We ran DFT-PBEsol on Sb_Sn (site 3 of 4) in trigonal Sn4Ge11Si (space group P3m1) (substituted fraction x = 1/12) and found that its electronic DOS in a window of about ±0.4 eV centered on the Fermi energy is 0.212 states/eV per atom.
We ran DFT-HSE06 on Co substituting for Rh in Ti5Rh3 (space group Im-3m) (1 in 12) and found that its electronic DOS in a window of about ±0.4 eV centered on the Fermi energy is 0.846 states/eV per atom.
When the orthorhombic Sc5SbSe4(100) surface (space group Immm) (film thickness 11.0 Å) is calculated with DFT-HSE06, the vacuum work function is 3.2 eV.
When the orthorhombic Ba2TiS3Se(010) surface (space group Immm) (film thickness 9.8 Å) is calculated with DFT-PBEsol, the surface energy per unit area is 0.4 J/m^2.
When tetragonal Cd3Zn2Te5 (space group I-4m2) is calculated with DFT-HSE06, the a is 4.511 Å, the c-axis lattice parameter is 32.16 Å, the volumetric mass density is 5.614 g/cm³, the mean nearest-neighbor separation is 2.743 Å and the minimum distance between any two atoms is 2.689 Å.
We ran DFT-PBEsol on the (10-11) surface of hexagonal La2O3 (space group P-3m1) (11.8 Å film) and found that its ionization energy is 2.2 eV.
When the hexagonal ScCo6Ge4Si2(10-11) surface (space group P6/mmm) (film thickness 3.7 Å) is calculated with DFT-r2SCAN, the electronic DOS in a window of about ±0.2 eV centered on the Fermi energy is 0.752 states/eV per atom.
We ran DFT-r2SCAN on In substituting for Sn in WSnO4 (space group P213) (1 in 4) and found that its a is 7.308 Å, its avg. dopant–NN distance (3 neighbors) is 2.211 Å and its volumetric strain based on volume per atom is -1.672 %.
When hexagonal NdPtIn (space group P-62m) is calculated with DFT-PBEsol, the theoretical band gap is 0.0 eV.
When a sheet of CoC4N2H4Cl2 (space group Cmmm) (2 layers) is calculated with rVV10, the maximum site-projected spin moment is 0.877 μ_B.
When Ta3VN3 (space group Fmm2) is calculated with PET-OMat-S (machine-learned potential), the volume is 11 Å³ per atom.
When Cl_Te (site 2 of 3) in monoclinic HgZn5Se3Te3 (space group Cm) (substituted fraction x = 1/9) is calculated with r2SCAN+D3(BJ)-ATM (remark: doubtful), the substitution energy is 0.3 eV.
We ran optB88-vdW on Pd_Al (6-fold site) in δ-Al3Ni2 (space group P-3m1) (substituted fraction x = 1/18) (remark: doubtful: it includes the strain energy of another functional's geometry) and found that its substitution energy is 1.4 eV.
When orthorhombic MnRh6Cd4In (space group Amm2) is calculated with PET-OMat-S (machine-learned potential), the volume is 16 Å³ per atom.
When orthorhombic HfPtGe (space group Pnma) is calculated with DFT-r2SCAN, the a is 6.629 Å, the lattice parameter b is 3.966 Å and the c-axis lattice parameter is 7.664 Å. As measured, it has a = 6.604, b = 3.952, c = 7.63 Å (X-ray diffraction, on the paper's own axes).
When tetragonal V2CoRu (space group P4/mmm) is calculated with DFT-PBEsol, the volume is 12 Å³ per atom.
When monoclinic Rb2BaCd2Se3S (space group Cm) is calculated with PET-MAD-S 1.6 (machine-learned potential) (remark: doubtful: the cell and its end members may not have kept one structure), the alloy formation enthalpy from the C2/m parent compounds Rb2BaCd2Se4 and Rb2BaCd2S4 is 6.424 meV per atom.
When Y_Pt in trigonal Pt2Al3 (space group P-3m1) (substituted fraction x = 1/12) is calculated with DFT-r2SCAN, the electronic DOS in a window of about ±0.4 eV centered on the Fermi energy is 0.190 states/eV per atom.
We ran DFT-r2SCAN on triclinic Pb4Cd3SeTe6 (space group P-1) and found that its a is 4.465 Å, its lattice parameter b is 7.698 Å and its c-axis lattice parameter is 13.28 Å.
We ran DFT-PBEsol on V substituting for Zr in ZrTi2NiSi4 (space group Pm) (1 in 4) and found that its substitution energy is 1.1 eV.
When C_N (site 1 of 7) in orthorhombic Ta3Nb4N7 (space group Amm2) (14.3% C-doped) is calculated with DFT-HSE06, the electronic DOS in a window of about ±0.4 eV centered on the Fermi energy is 0.202 states/eV per atom.
When the monoclinic CdC4N2H4Cl2(100) surface (space group C2/m) (film thickness 17.3 Å) is calculated with DFT-HSE06, the theoretical minimum vertical band gap is 4.016 eV.
We ran r2SCAN+SOC on monoclinic Au8CdCu5Zn2 (space group Cm) (two solute atoms far from each other) and found that its electronic DOS in a window of about ±0.4 eV centered on the Fermi energy is 0.277 states/eV per atom.
We ran MACE-MPA-0 (machine-learned potential) on triclinic AgAuHgO4 (space group P-1) and found that its shear sound speed (polycrystalline) is 1.705 km s⁻¹ and its Debye temperature from elastic wave velocities is 237.8 K.